Computed values

manganous sulfide in Fm-3m, no. 225 by GGA-PBE (remark: not the ground state) → elastic Debye temperature 380.1 K; vs expt.: Debye temperature = 299 K (diffraction, divalent-ion scattering factors, X-ray Debye-Waller factors)
cubic antiperovskite Ca₃GeO in Pm-3m, no. 221 by r2SCAN+rVV10 → calculated band gap 0.22 eV; vs expt.: Ca3GeO (Imma): optical gap = 0.8 eV (from a Tauc plot for a direct gap, at room temperature, by diffuse reflectance, on a pressed powder)
CrWTaC in P-3m1, no. 164, -2.4% axial strain in the [0001] direction by PET-MAD-S 1.6 (machine-learned potential) → volume 13.0 Å³/atom
ReMo₂NbS₈ in P3m1, no. 156, +3% (0001) biaxial strain by rev-vdW-DF2 → lattice constant a 3.317 Å, lattice constant c 23.93 Å, density 5.296 g/cm³, mean distance to the nearest neighbour 2.443 Å, shortest distance from Re to its first shell of neighbours 2.404 Å, longest distance from Re to its first shell of neighbours 2.413 Å
Ta6NbC7 in Immm, +1% biaxial strain in the (001) plane by LDA → density of states within about 0.4 eV of the Fermi level 0.328 states/eV per atom
cubic lanthanum titanium trioxide in Pm-3m, no. 221, +1.2% (001) biaxial strain by r²SCAN → density 6.304 g/cm³, mean distance to the nearest neighbour 2.133 Å, shortest distance from La to its first shell of neighbours 2.786 Å, longest distance from La to its first shell of neighbours 2.816 Å, strain normal to the (001) plane -0.966 %
Co₉Fe in P-6m2, no. 187, at 6 GPa by GGA-PBEsol → density of states within about 0.2 eV of the Fermi level 0.941 states/eV per atom, spin polarisation near the Fermi level -54.13 %, largest spin moment on one atom 2.262 μB
ReMoSe₄ in Cm, no. 8 by SCAN → density of states within about 0.2 eV of the Fermi level 0.401 states/eV per atom